First-principles data

Ga5PAs4 [I-4m2] / LAK / mean electron mass 0.07 electron masses
tetragonal Mg$_{4}$SiGe [P4/mmm] / PET-MAD-S 1.6+D3(BJ) (machine-learned potential) / volume 20.9 Å³ per atom
tetragonal AlNbO$_{4}$ [P$\bar{4}$m2] / GGA-PBE / energy of formation -2.65 eV per atom
rhombohedral NaBiO$_{3}$ [R3c], Cc input geometry / LAK (remark: doubtful: it includes the strain energy of another functional's geometry) / energy of formation -1.29 eV per atom
trigonal Mg$_{2}$CdZnO$_{4}$ [P3m1] / PBE+U (remark: doubtful) / static permittivity 8.3
hexagonal Nb$_{3}$TiN$_{4}$ [P$\bar{6}$m2], -1% equibiaxial strain in (0001) / GGA-PBE / volume 10.5 Å³ per atom
rock-salt ZrC [Fm-3m] / GGA-PBE / energy of formation -0.95 eV per atom [observed: formation enthalpy -0.963 eV/atom (298 K)]
rhombohedral SnGeSeTe [R3m] / MACE-MPA-0 (machine-learned potential) / shear modulus (Hill average) 13.57 GPa / Young's modulus (Hill average) 35.12 GPa / elastic constant C11 64.09 GPa / elastic constant C12 20.17 GPa / elastic constant C13 22.02 GPa / elastic constant C33 26.05 GPa
In2Te2S, sheet / r²SCAN / density of states within about 0.2 eV of the Fermi level 0.321 states/eV per atom
orthorhombic In$_{6}$Ga$_{2}$Te$_{7}$S [Amm2], ε = +2% along [100], all other strain components zero / GGA-PBEsol / energy relative to the unstrained cell 2.524 meV/atom / uniaxial stress, positive in tension 1.352 GPa
HfWN2 [P-6m2] / r²SCAN / density of states within about 0.2 eV of the Fermi level 0.192 states/eV per atom / mean Fermi velocity 2.864 10⁵ m/s
TlGaTe2 [I4/mcm] / PET-MAD-S 1.6 (machine-learned potential) / energy of formation -0.07 eV per atom
monoclinic InGaS$_{3}$ [C2/m] / SevenNet-l3i5 (machine-learned potential) (remark: without LO-TO splitting) / top optical phonon 351 cm⁻¹
trigonal GeBi$_{3}$SbSe$_{7}$ [P3m1] / PBE0@PBE (remark: doubtful: the step to a band edge, which was taken from another method's bands, may not hold here) / theoretical band gap 0.87 eV
orthorhombic ZrP$_{2}$S$_{6}$ [Fdd2], lattice fixed to that of TiP$_{2}$S$_{6}$ / HSE / theoretical smallest direct gap 3.049 eV
hexagonal HfTiN$_{2}$ [P$\bar{6}$m2] / GGA-PBEsol / volume 10.4 Å³ per atom
cubic GaNi$_{2}$Al [Fm$\bar{3}$m] / LDA / volume 11.4 Å³ per atom
hexagonal ZrMoS$_{4}$ [P$\bar{6}$m2], -2.4% equibiaxial strain in (0001) / LDA (remark: doubtful) / density of states within about 0.2 eV of the Fermi level 0.167 states/eV per atom
cubic perovskite LaAlO$_{3}$, +3% equibiaxial strain in (111) / GGA-PBEsol (remark: without LO-TO splitting) / top optical phonon 640 cm⁻¹
LiAgGa2S4 [I-42m] / PBEsol+D3 / theoretical band gap 1.57 eV
monoclinic AlGa$_{3}$N$_{4}$ [Pm] / HSE06@PBE / theoretical smallest direct gap 3.488 eV [observed: AlGa3N4 (alloy, P63mc): band gap 3.95 eV (film, 106 nm, 300 K, spectroscopic ellipsometry)]
monoclinic HfTiI$_{8}$ [P2] / PET-MAD-S 1.6+D3(BJ) (machine-learned potential) (remark: without LO-TO splitting) / top optical phonon 276 cm⁻¹
TlPbI3 [Cmcm], +4.5% shear strain between [001] and [100] / r²SCAN / energy relative to the unstrained cell 1.818 meV/atom / shear stress 0.304 GPa
HfMoO5 [Pm], -3% uniaxial strain along [100] / PBE0@PBE / theoretical band gap 2.55 eV
tetragonal Co$_{3}$NiSi$_{8}$ [I4/mmm], +1.5% equibiaxial strain in (001) / GFN1-xTB (tight binding) / energy relative to the unstrained cell 2.864 meV/atom / mean in-plane stress, positive in tension 2.133 GPa
monoclinic TaVSi$_{4}$ [P2], +2% equibiaxial strain in (001) / LDA / longest distance from Si to its first shell of neighbours 3.219 Å / strain normal to the (001) plane -0.843 %
TiSiO4 [C2] / revPBE (remark: doubtful) / mean electron mass 6.89 electron masses
cubic La$_{3}$Tl [Pm$\bar{3}$m], +1.5% equibiaxial strain in (001) / LDA+SOC / theoretical band gap 0.00 eV [observed: unstrained La3Tl (L1_2, AuCu3 type, Pm-3m): band gap 0 eV (a metal, no gap)]
trigonal In$_{2}$AlPSb$_{2}$ [P3m1] / GGA-PBE / bulk modulus 46 GPa
cubic double perovskite Sr$_{2}$CrReO$_{6}$ / GGA-PBE (remark: doubtful) / lattice constant a 7.870 Å / density 6.941 g/cm³ / mean distance to the nearest neighbour 2.128 Å / shortest distance from Sr to its first shell of neighbours 2.783 Å / longest distance from Sr to its first shell of neighbours 2.783 Å [observed: a = 7.815 Å (powder, X-ray diffraction)]
rhombohedral SrCaNCl [R3m], +3.6% equibiaxial strain in (0001) / GGA-PBE (remark: without LO-TO splitting) / top optical phonon 364 cm⁻¹
monoclinic Na$_{3}$BN$_{2}$ [P2$_{1}$/c], -0.8% equibiaxial strain in (100) / r²SCAN / longest distance from N to its first shell of neighbours 1.347 Å